crystal, symmetry, theory, V/N [Å³/atom], measured
Ba-Ni-Ag compound Ba6NiAg3, P21/c, r²SCAN, 41.9, -
HgTcF6, C2/m, r2SCAN+rVV10, 13.6, -
Ba-Sr-In-Sn compound Ba2Sr3In5Sn, P-6m2, r²SCAN, 34.2, -
Tl2Ba3PuO9, P-3m1, r²SCAN, 16.2, -
tetragonal tantalum metal, P-421m, r²SCAN, 18.4, volume = 18.34 Å³/atom (diffraction)
barium nickel arsenide (BaNi9As5), P63/mmc, r²SCAN, 14.5, -
sodium thallium vanadium chloride (Na2TlVCl6), P1, r2SCAN+U+rVV10, 25.4, -
Hf-Mn-Pd compound Hf4MnPd15, P4/mmm, r²SCAN, 15.6, -
Co-Zn compound Co3Zn22, C2/m, r²SCAN, 13.6, -
Ca3Au2Sn, P4/mmm, r²SCAN, 24.9, -
dysprosium titanium germanide (DyTiGe), P4/nmm, r²SCAN, 20.9, volume = 20.63 Å³/atom (diffraction)
CsIn2Br3, Pmc21, r2SCAN+rVV10, 36.1, -